First-principles data

Compound	Symmetry	System	Method	Volume [Å³/atom]	experiment
CdVO3	Cmmm	-	DFT (LDA)	15.7	CdVO3 (Pnma): volume 13.39 Å³/atom (diffraction)
orthorhombic platinum silicide	-	ε_biax = -1.2% in the (001) plane	DFT-PBEsol	14.7	unstrained PtSi (Pnma): volume 14.79 Å³/atom (diffraction)
InGa2N3	I-4m2	-2% uniaxial strain along [001]	DFT-PBEsol	12.6	-
MgZn4O5	R3m	-	rigid-ion Morse (force field)	11.7	-
Pb2SeTe	P-4m2	-	PET-OMAD-S (machine-learned potential)	42.3	-
Sn₄S₃Se₅	Cm	-	DFT (LDA)	23.4	-
yttrium monoxide	F4̄3m	-	CHGNet 0.3.0 (machine-learned potential)	18.1	-
Ir₃Co₃Al₂	P6̄m2	-	DFT-PBEsol	12.7	-
PbHgSe₂	P4/mmm	at a pressure of 1.5 GPa	LAK	28.0	-
W2GeSi3	Pm	+3% uniaxial strain along [001]	DFT-r2SCAN	14.1	-
Hf₂Zr₃VN₆	C2	under uniaxial strain of -3% in the [010] direction	DFT-PBEsol	11.0	-
thortveitite-type indium disilicate	-	at a pressure of 6 GPa	DFT-PBEsol	11.6	In2Si2O7 (C2/m) at ambient pressure: volume 11.89 Å³/atom (300 K, diffraction)